{"compound": "CoBr2", "space_group": "Pnnm", "method": "r2SCAN+U", "volumetric mass density [g/cc]": 4.93, "ΔE vs. competing phases [meV/atom]": 69, "measured": "CoBr2 (hexagonal, P-3m1): density = 4.909 g/cm³ (298 K)"}
{"compound": "YFeGe2", "space_group": "P2_1/m", "method": "r2SCAN meta-GGA", "calculated band-gap energy [eV]": 0.00}
{"compound": "majindeite (Mg2Mo3O8)", "method": "r2SCAN+U", "volumetric mass density [g/cc]": 5.41, "ΔE vs. competing phases [meV/atom]": 68}
{"compound": "Ir6Ga2B", "space_group": "Fm-3m", "method": "DFT (PBE)", "mean atomic volume [Å3/atom]": 14.0}
{"compound": "ZnCoSi2O6", "space_group": "C2/c", "method": "r2SCAN+U", "volumetric mass density [g/cc]": 4.16, "ΔE vs. competing phases [meV/atom]": 12}
{"compound": "BaMn2Bi2", "space_group": "I4/mmm", "method": "r2SCAN meta-GGA", "maximum local magnetic moment [μB]": 4.28, "magnetization [T]": 0.00, "E(lowest non-FM order) − E(FM) [meV per magnetic atom]": -255.7, "measured": "ordered moment = 3.83 μB (ThCr2Si2-type, single crystal, for Mn, 4 K, single-crystal neutron diffraction)"}
{"compound": "MnF", "space_group": "Pnma", "method": "DFT (PBE)", "magnetization M [μB per atom]": 0.00}
{"compound": "Rb2KScF6", "space_group": "R3", "method": "r2SCAN meta-GGA", "mean atomic volume [Å3/atom]": 19.0, "measured": "Rb2KScF6 (P21/c): volume = 18.16 Å³/atom (150 K, diffraction)"}
{"compound": "TiNbIr3Zn", "space_group": "P4/nmm", "method": "r2SCAN meta-GGA", "volumetric mass density [g/cc]": 14.75, "ΔE vs. competing phases [meV/atom]": 6, "cohesion energy [eV atom⁻¹]": 6.38, "electronic DOS g(EF) [per eV per atom]": 0.42}
{"compound": "Na2Co3S6", "space_group": "P-31m", "method": "DFT (PBE)", "S p character at EF [%]": 50}
{"compound": "Mg3Pd4Pt2Cu3", "space_group": "Pmmm", "system": "without spin polarization", "method": "r2SCAN meta-GGA", "modulus of elasticity in shear [GPa]": 51, "elastic modulus (E) [GPa]": 137}
{"compound": "Cs2LaIO6", "space_group": "P6_3mc", "method": "r2SCAN+rVV10", "calculated band-gap energy [eV]": 3.09}
{"compound": "YIrH6", "space_group": "R-3m", "method": "r2SCAN meta-GGA", "volumetric mass density [g/cc]": 7.13, "cohesion energy [eV atom⁻¹]": 3.68}
{"compound": "Ba3Au4Se4F2", "space_group": "I-42m", "method": "r2SCAN+rVV10", "formation enthalpy [eV atom⁻¹]": -1.75}
{"compound": "Tl3BeF5", "space_group": "Fm-3m", "method": "r2SCAN+rVV10", "calculated band-gap energy [eV]": 3.76}
{"compound": "BaTi2SnO6", "space_group": "P4mm", "method": "r2SCAN meta-GGA", "formation enthalpy [eV atom⁻¹]": -2.89}
{"compound": "SrAuSi", "space_group": "P-6m2", "method": "r2SCAN meta-GGA", "formation enthalpy [eV atom⁻¹]": -0.70}
{"compound": "BaP6Te", "space_group": "P2_1/m", "method": "r2SCAN meta-GGA", "volumetric mass density [g/cc]": 3.06, "ΔE vs. competing phases [meV/atom]": 154, "cohesion energy [eV atom⁻¹]": 3.45}
{"compound": "LiEu2NiN2", "space_group": "Pmmm", "method": "r2SCAN meta-GGA", "volumetric mass density [g/cc]": 6.85, "ΔE vs. competing phases [meV/atom]": 3, "cohesion energy [eV atom⁻¹]": 4.18, "electronic DOS g(EF) [per eV per atom]": 0.65}
{"compound": "TlCd2GaTe4", "space_group": "Ama2", "method": "r2SCAN meta-GGA", "volumetric mass density [g/cc]": 6.03, "ΔE vs. competing phases [meV/atom]": 58, "cohesion energy [eV atom⁻¹]": 2.47}
{"compound": "TbZnSn", "space_group": "P6_3mc", "method": "r2SCAN meta-GGA", "formation enthalpy [eV atom⁻¹]": -0.61}
{"compound": "K2NiS2", "space_group": "I4/mmm", "method": "r2SCAN+rVV10", "volumetric mass density [g/cc]": 2.22, "ΔE vs. competing phases [meV/atom]": 188, "cohesion energy [eV atom⁻¹]": 3.43}
{"compound": "CsLuO2", "space_group": "P6_3/mmc", "method": "r2SCAN+rVV10", "volumetric mass density [g/cc]": 8.12, "ΔE vs. competing phases [meV/atom]": -18, "cohesion energy [eV atom⁻¹]": 5.72, "measured": "CsLuO2 (phase not stated): density = 7.8 g/cm³"}
{"compound": "Os2WMo2Cl15", "space_group": "R32", "method": "r2SCAN+U+rVV10", "remark": "the magnetic order is undecided", "maximum local magnetic moment [μB]": 2.13, "magnetization [T]": 0.07}
{"compound": "YNi2Cu3", "space_group": "P6/mmm", "method": "r2SCAN meta-GGA", "formation enthalpy [eV atom⁻¹]": -0.24}
{"compound": "TaTe2", "space_group": "R3m", "method": "r2SCAN+rVV10", "formation enthalpy [eV atom⁻¹]": -0.41}
{"compound": "Rb2AgLaBr6", "space_group": "Fm-3m", "method": "HSE06 hybrid DFT", "calculated direct band gap [eV]": 5.01, "volumetric mass density [g/cc]": 3.88, "ΔE vs. competing phases [meV/atom]": 60}
{"compound": "LuSF", "space_group": "R-3m", "method": "HSE06 hybrid DFT", "formation enthalpy [eV atom⁻¹]": -3.11}
{"compound": "NaNO3", "space_group": "Pnma", "method": "r2SCAN+rVV10", "calculated direct band gap [eV]": 3.11}
{"compound": "V2MnRu4Sn", "space_group": "P4/mmm", "method": "r2SCAN meta-GGA", "magnetization M [μB per atom]": 0.00}
{"compound": "Mn5O6", "space_group": "C2/m", "method": "r2SCAN meta-GGA", "formation enthalpy [eV atom⁻¹]": -1.93}
{"compound": "NaLi2Si", "space_group": "F-43m", "method": "DFT (PBE)", "mean atomic volume [Å3/atom]": 18.5}